{"formula": "InSb3Se2Te4", "sg": "Cm", "xc": "PET-OMat-S+D3(BJ) (machine-learned potential)", "G_VRH [GPa]": 14.55, "modulus of elasticity (Hill average) [GPa]": 38.22, "Poisson's ratio νH in the Hill approximation": 0.313}
{"formula": "KNaZn2F6", "sg": "Fm-3m, no. 225", "case": "at 9 GPa", "xc": "DFT-PBE", "remark": "without LO-TO splitting", "ω_max(Γ) [cm^-1]": 608}
{"formula": "HfTiSi2", "sg": "Pmmm, no. 47", "xc": "DFT-PBEsol", "average volume per atom [A^3/atom]": 15.5}
{"formula": "Bi2Te3-type indium(III) telluride", "case": "+2.4% biaxial strain in the (0001) plane", "xc": "PBE+D3(BJ)", "out-of-plane strain normal to (0001) [%]": -2.617}
{"formula": "InGa3Se4", "sg": "P3m1, no. 156", "xc": "rVV10", "remark": "without LO-TO splitting", "ω_max(Γ) [cm^-1]": 281}
{"formula": "ZrPtSi", "sg": "Pnma, no. 62", "case": "+0.75% biaxial strain in the (001) plane", "observed": "unstrained ZrPtSi (Pnma): volume 16.17 Å³/atom (295 K, diffraction)", "xc": "DFT-PBEsol", "average volume per atom [A^3/atom]": 16.2}
{"formula": "TiWO5", "sg": "Amm2, no. 38", "xc": "PET-OMat-S (machine-learned potential)", "average volume per atom [A^3/atom]": 13.4}
{"formula": "Hf3ZrO8", "sg": "I-42m, no. 121", "xc": "DFT-PBEsol", "average volume per atom [A^3/atom]": 10.9}
{"formula": "oldhamite (calcium sulfide)", "observed": "volume 23.03 Å³/atom (diffraction)", "xc": "PET-OMat-S (machine-learned potential)", "average volume per atom [A^3/atom]": 23.4}
{"formula": "La2PdNiGa4", "sg": "Amm2, no. 38", "case": "+1% uniaxial strain along [010]", "xc": "revPBE", "density of states within about 0.2 eV of the Fermi energy [states/eV per atom]": 0.691, "strain energy Es [meV per atom]": 0.884, "σ (uniaxial, tension positive) [GPa]": 1.117}
{"formula": "cupric oxide (CuO)", "sg": "P4_2/mmc, no. 131", "xc": "AM05+U", "lowest q = 0 optical phonon frequency ν_opt (minus sign if imaginary) [cm^-1]": 166.7}
{"formula": "tungsten triselenide (WSe3)", "sg": "P4/nmm, no. 129", "xc": "DFT-PBEsol", "mass density [g/cm3]": 5.215, "average nearest-neighbor distance [Å]": 2.338, "lattice constant a [Å]": 6.628, "c [Å]": 6.100, "Se-site bond distance averaged over the first neighbor shell [Å]": 2.391}